First-principles data

Calculations on YScCTe (#186) with hybrid DFT (HSE06) yield a wavenumber of the lowest-lying optical phonon at the Brillouin zone centre (negative if imaginary) of 76.75 cm^-1. With DFT (r2SCAN), we obtain for ScZrBi (I4/mmm) (-4.5% biaxial strain in the (110) plane) a density of states within about 0.2 eV of the Fermi energy of 0.957 states/eV per atom, a strain energy of 58.91 meV atom⁻¹ and a half-trace of the in-plane stress tensor (compression negative) of -9.427 GPa. With DFT-PBEsol, we obtain for La₈O₈Te₃S (#123) an electron band mass of 0.61 m_0. With DFT (r2SCAN), we obtain for CaCd (Pnma) a B0 of 32 GPa. Calculations on AgYTe2 (I-42d) with PET-OMat-S (machine-learned potential) yield a wavenumber of the lowest-lying optical phonon at the Brillouin zone centre (negative if imaginary) of 21.71 cm^-1. Calculations on K2AuLiTe2 (C2/m) with PBEsol+D3(BJ) yield a V/N of 32.6 Å^3/atom. With SCAN, we obtain for Ti₂MoGa₂ (#127) a density of states within about 0.2 eV of the Fermi energy of 0.617 states/eV per atom. With DFT-PBEsol, we obtain for NbCo₂Al (#225) (on the lattice of NbIr2Al) a density of states within about 0.2 eV of the Fermi energy of 0.299 states/eV per atom, an avg. Fermi velocity vF of 3.448 10⁵ m/s, a spin polarization near EF of 93.59 % and a largest atomic spin magnetic moment of 1.088 μB. When unstrained NbCo2Al (Fm-3m) is measured, the ordered moment is 0.67 μB (for Co).